DFT results

Zn2PtAg in No. 123 was studied in PET-MAD-S 1.6 (machine-learned potential), where its K0 equals 111 GPa. Within SevenNet-0 (machine-learned potential), SrCuGe3 in No. 107 is found to have a K0 of 61 GPa. chromatite (calcium chromate(VI)) was studied in GGA-PBEsol, where its K0 equals 78 GPa. As measured, it has a bulk modulus of 103.7 GPa (powder, energy-dispersive X-ray diffraction in a diamond anvil cell). Within SevenNet-l3i5 (machine-learned potential), CaSnSeO6 in No. 149 is found to have a K0 of 99 GPa. Mg2CdZnSe3S in No. 8 was studied in GGA-PBEsol, where its K0 equals 55 GPa. Within HSE, Pd4AuIn in No. 12 is found to have a K0 of 154 GPa. SrCdNBr in No. 166 was studied in GGA-PBEsol, where its K0 equals 63 GPa. Within GGA-PBEsol, K2RbSc3Se6 in No. 8 is found to have a K0 of 43 GPa. InAl3As2Sb2 in R3m was studied in PET-OMAD-S (machine-learned potential), where its K0 equals 55 GPa. MoVIr2 in P4/mmm was studied in GGA-PBEsol, where its K0 equals 319 GPa. Within MACE-MPA-0 (machine-learned potential), AuAg4Sn in No. 12 is found to have a K0 of 76 GPa. CsBeP in No. 129 was studied in GGA-PBEsol, where its K0 equals 11 GPa.